[DFT-LDA] trigonal ordered Ga0.75Al0.25N in No. 156, substitutional C on the N site (CN) (site 3 of 4), on 1 of 16 sublattice sites (remark: doubtful: it includes the strain energy of another functional's geometry): energy of substitution = 4.06 eV
[GGA-PBE] güggenite (MgCu2O3): mean atomic volume = 10.5 Å^3/atom [measured: volume = 9.94 Å³/atom (diffraction)]
[GGA-PBE] hexagonal La2Ir2I in No. 194, neutral Ir-on-I antisite, 30 atoms/cell: mean outward relaxation of the nearest neighbours around the defect = -0.353 Å, largest displacement of a host atom = 0.405 Å
[PBE+D3(BJ)] trigonal Mo1 Se1 Te1 in No. 164: effective mass of electrons = 0.54 mₑ
[vdW-DF-cx] rhombohedral In1 Te1 in No. 160, 2D sheet, 3 ML (remark: doubtful): electron affinity (EA) = 4.35 eV
[r²SCAN] TaSi4C5 in P3m1: DOS within ~0.4 eV of EF = 0.189 states/eV per atom
[GGA-PBEsol] cubic Ga4 N1 P3 in No. 215: calculated density = 4.548 g/cm³, ⟨dNN⟩ = 2.154 Å, cell parameter a = 5.203 Å, mean interatomic distance between phosphorus and its 4 nearest neighbouring atoms = 2.329 Å, mean interatomic distance between nitrogen and its 4 nearest neighbouring atoms = 2.049 Å
[GGA-PBEsol] GaBAsSb in R3m, neutral Sb vacancy, 28-atom cell: maximum local spin moment = 0.041 Bohr magnetons
[GGA-PBEsol] rhombohedral ordered Al0.5In0.5BO3 in No. 148: formation enthalpy = -2.45 eV atom⁻¹
[revPBE+D3(BJ)] rutile SnO2 in No. 136, (001)-oriented surface, film 9.7 angstroms in thickness (remark: doubtful: it includes the strain energy of another functional's geometry): surface energy = 2.13 J/m2
[GGA-PBEsol] orthorhombic In2 N7 Sc5 in No. 71, substitutional Hg on the In site (HgIn), on 1 of 4 sublattice sites: energy of substitution = 3.13 eV
[GGA-PBEsol] Sr2MgWO6 in I4/m, (100) surface, 8.3 Å film: electron affinity (EA) = 3.57 eV
[r²SCAN] trigonal Cd3 Se2 Te1 in No. 164: cell parameter a = 4.108 Å, c-axis lattice parameter = 10.15 Å
[GGA-PBE] orthorhombic Co2 Fe3 Ti1 in No. 65 (remark: doubtful): net magnetic moment μ = 1.55 μB/atom
[MACE-MPA-0 (machine-learned potential)] monoclinic Ge4 Nb1 Re1 in No. 12, (100)-oriented surface, film 8.3 angstroms in thickness: surface energy = 0.89 J/m2
[r²SCAN] Pb2SSe in P3m1, (11-20) surface, 7.6 Å film (remark: doubtful: it includes the strain energy of another functional's geometry): surface energy = 0.11 J/m2
[HSE] trigonal Si2 Sn1 in No. 164, (11-20)-oriented surface, slab thickness 6.2 Å, H-passivated: VBM depth below vacuum = 5.27 eV
[GGA-PBE] monoclinic Lu1 O4 Ta1 in No. 13, (001)-oriented surface, film 10.5 angstroms in thickness: electron affinity (EA) = 3.05 eV
[HSE06@PBE] K2GeF6 in P-3m1, (10-10) surface, 4.9 Å film: theoretical lowest direct band-gap energy E_dir = 8.089 eV
[GGA-PBEsol] rhombohedral Be3 Cd1 S1 Se3 in No. 160, neutral Se-on-S antisite (SeS), periodic cell with 32 atoms: mean outward relaxation of the nearest neighbours around the defect = 0.097 Å, largest displacement of a host atom = 0.097 Å
[LDA (VWN)] rhombohedral Bi2 Mn1 Se2 Te2 in No. 166: net magnetic moment μ = 0.71 μB/atom
[GGA-PBE] monoclinic C5 Ge1 Pb2 Si4 in No. 6: calculated density = 6.237 g/cm³, ⟨dNN⟩ = 1.981 Å, cell parameter a = 6.079 Å, b = 3.307 Å, c-axis lattice parameter = 8.737 Å, angle between the a and c axes of the conventional cell = 91.76 deg
[PBE+rVV10L] scotlandite (PbSO3), (010)-oriented surface, film 8.1 angstroms in thickness (remark: doubtful: it includes the strain energy of another functional's geometry): surface energy = 0.53 J/m2
[GGA-PBEsol] cubic Fe in No. 225 (remark: doubtful): DOS within ~0.4 eV of EF = 1.643 states/eV per atom, isotropic shear modulus μ (Hill approximation) = 190.5 GPa, isotropic Young's modulus in the Voigt–Reuss–Hill (VRH) scheme = 476.7 GPa, C11 = 473.9 GPa, C12 = 241.5 GPa, C44 = 265.4 GPa [measured: Fe (Im-3m): shear modulus = 81 GPa (industrial pure iron); Fe (ferrite, Im-3m): Young's modulus = 206 GPa]